First-principles data

We ran r²SCAN on L12 TaIr3 in Pm-3m and found that its DOS within ~0.2 eV of EF is 0.315 states/eV per atom, its average band velocity magnitude at EF is 6.536 10⁵ m/s, its modulus of rigidity (Hill average) is 224.1 GPa, its isotropic Young's modulus in the Voigt–Reuss–Hill (VRH) scheme is 554.5 GPa, its elastic stiffness constant C11 is 576.3 GPa and its elastic stiffness constant C12 is 239.3 GPa.
When SnGeO4 in Cmmm (uniaxial strain ∥ [001]: +2%) is calculated with GLLB-SC, the calculated band gap is 2.27 eV.
When TaW4 in C2/m is calculated with PET-OMat-S (machine-learned potential), the formation enthalpy is -0.06 eV per atom.
When Fe14CoNi in Cmmm (biaxially strained by -1.5% in the (001) plane, cell otherwise fixed) is calculated with EAM (force field), the strain energy Es is 6.954 meV atom⁻¹ and the mean in-plane stress σ∥ (positive = tensile) is -6.601 GPa.
We ran PBE+D3(BJ) on GeSSe in P3m1 (uniaxial strain ∥ [11-20]: +2%) and found that its DOS within ~0.2 eV of EF is 0.210 states/eV per atom, its strain energy Es is 2.224 meV atom⁻¹ and its σ_uniaxial (tensile > 0) is 1.753 GPa.
When Mg3P2 in P-3m1 is calculated with SevenNet-0 (machine-learned potential), the atomic volume is 19.6 Å³ per atom. Experimentally, Mg3P2 (Pn-3m) has a volume of 20.75 Å³/atom (diffraction).
When NaAg2 in Fd-3m is calculated with revPBE, the calculated band gap is 0.00 eV. In the lab, it shows a band gap of 0 eV (a metal, no gap).
We ran GGA-PBE on Hf2NbCN2 in Imm2 and found that its formation enthalpy is -1.35 eV per atom.